Simulation summary

CdSiMoO6 in P312, +3.6% strain applied along the [1-100] axis
functional: PBEsol
remark: without LO-TO splitting
highest optical phonon frequency at Γ: 773 1/cm

BST50 (BaSrTi2O6) in Cm, under biaxial strain of +2% in the (001) plane, other dimensions fixed
functional: MACE-MPA-0+D3(BJ) (machine-learned potential)
remark: without LO-TO splitting
highest optical phonon frequency at Γ: 728 1/cm

ScSbSe2Te, nanosheet, in-plane strain: +1%, biaxial
functional: PET-OMat-S+D3(BJ) (machine-learned potential)
remark: without LO-TO splitting
highest optical phonon frequency at Γ: 264 1/cm

GaInN2 in P-4m2, under biaxial strain of -3% in the (001) plane, other dimensions fixed
functional: PBEsol
remark: without LO-TO splitting
highest optical phonon frequency at Γ: 671 1/cm

Pt3Co3Fe2 in Pmmm
functional: MACE-MPA-0 (machine-learned potential)
remark: without LO-TO splitting
highest optical phonon frequency at Γ: 221 1/cm

AlGaIn2S6 in P-6m2
functional: PBEsol
remark: without LO-TO splitting
highest optical phonon frequency at Γ: 443 1/cm

TiNi2Al in Fm-3m
functional: PET-OMat-S (machine-learned potential)
remark: without LO-TO splitting
highest optical phonon frequency at Γ: 317 1/cm

AgMo3 in Pm-3m
functional: PBEsol
remark: without LO-TO splitting
highest optical phonon frequency at Γ: 236 1/cm

CdMgTe2 in R3m, (0001)-plane biaxial strain: -2%
functional: PBEsol
remark: without LO-TO splitting
highest optical phonon frequency at Γ: 257 1/cm

rutile tin dioxide in P4_2/mnm, +1.5% strain applied along the [100] axis
functional: rigid-ion Morse (force field)
remark: without LO-TO splitting
highest optical phonon frequency at Γ: 849 1/cm
measured: unstrained SnO2 (rutile, P42/mnm): highest zone-centre phonon 776 cm⁻¹ (single crystal, B2g, Raman)

ScPbPBr2 in P-6m2
functional: r2SCAN+rVV10
remark: without LO-TO splitting
highest optical phonon frequency at Γ: 394 1/cm

Pd2CaAs2 in I4/mmm, under biaxial strain of +3% in the (001) plane, other dimensions fixed
functional: SevenNet-l3i5 (machine-learned potential)
remark: without LO-TO splitting
highest optical phonon frequency at Γ: 206 1/cm

BAl3As3Sb in Ima2
functional: PBE+D3(BJ)
remark: without LO-TO splitting
highest optical phonon frequency at Γ: 529 1/cm

Ta2Nb in P-3m1
functional: MACE-MPA-0 (machine-learned potential)
remark: without LO-TO splitting
highest optical phonon frequency at Γ: 161 1/cm

La2SSe2 in P-6m2
functional: MACE-MPA-0 (machine-learned potential)
remark: without LO-TO splitting
highest optical phonon frequency at Γ: 312 1/cm

rhombohedral antimony triiodide, under biaxial strain of +1% in the (0001) plane, other dimensions fixed
functional: PBE+D3(BJ)
remark: without LO-TO splitting
highest optical phonon frequency at Γ: 162 1/cm
measured: unstrained SbI3 (R-3): highest zone-centre phonon 177 cm⁻¹ (powder, Au mode, dispersed in Nujol, infrared absorption)

CuSnO2, sheet, +2.4% biaxial strain in its plane
functional: PET-OMAD-S (machine-learned potential)
remark: without LO-TO splitting
highest optical phonon frequency at Γ: 491 1/cm

SnInLa4Ge4 in P4/m
functional: SevenNet-0 (machine-learned potential)
remark: without LO-TO splitting
highest optical phonon frequency at Γ: 182 1/cm

nickel chromite (NiCr2O4) in Imma
functional: PET-OMat-S (machine-learned potential)
remark: doubtful; without LO-TO splitting
highest optical phonon frequency at Γ: 640 1/cm

germanium (Ge)
functional: LDA
remark: without LO-TO splitting
highest optical phonon frequency at Γ: 295 1/cm
measured: highest zone-centre phonon 300.7 cm⁻¹ (diamond, single crystal, 298 K, Raman scattering)

Zn6SSe4Te in P3m1
functional: PBE
remark: without LO-TO splitting
highest optical phonon frequency at Γ: 300 1/cm

AlIn2Sb3 in P3m1, at the lattice parameters of Ga2AlSb3
functional: PET-MAD-S 1.6 (machine-learned potential)
remark: without LO-TO splitting
highest optical phonon frequency at Γ: 357 1/cm

HfSSe in C2/m, under an applied pressure of 6 GPa
functional: rev-vdW-DF2
remark: without LO-TO splitting
highest optical phonon frequency at Γ: 325 1/cm

Ga3P2As in P3m1
functional: LDA
remark: without LO-TO splitting
highest optical phonon frequency at Γ: 376 1/cm

beta-lithium nitride in P6_3/mmc
functional: LDA
remark: without LO-TO splitting
highest optical phonon frequency at Γ: 640 1/cm

SnGeSi2O8 in P2/m
functional: PBEsol
remark: without LO-TO splitting
highest optical phonon frequency at Γ: 898 1/cm

WCuAl10 in R-3
functional: EAM (force field)
remark: without LO-TO splitting
highest optical phonon frequency at Γ: 294 1/cm

Mg3Zr2O7 in Cmc21
functional: rigid-ion Morse (force field)
remark: without LO-TO splitting
highest optical phonon frequency at Γ: 867 1/cm

lead magnesium niobate (Pb3MgNb2O9) in P-3m1
functional: BLYP
remark: without LO-TO splitting
highest optical phonon frequency at Γ: 770 1/cm

α-cristobalite silica in P4_12_12
functional: rigid-ion Morse (force field)
remark: without LO-TO splitting
highest optical phonon frequency at Γ: 1086 1/cm
measured: highest zone-centre phonon 1196 cm⁻¹ (powder, infrared spectroscopy)

ZnAgTi2 in P4/mmm
functional: MACE-MPA-0 (machine-learned potential)
remark: without LO-TO splitting
highest optical phonon frequency at Γ: 232 1/cm

Mg4CuAs3 in P-6m2
functional: PET-OMAD-S (machine-learned potential)
remark: without LO-TO splitting
highest optical phonon frequency at Γ: 376 1/cm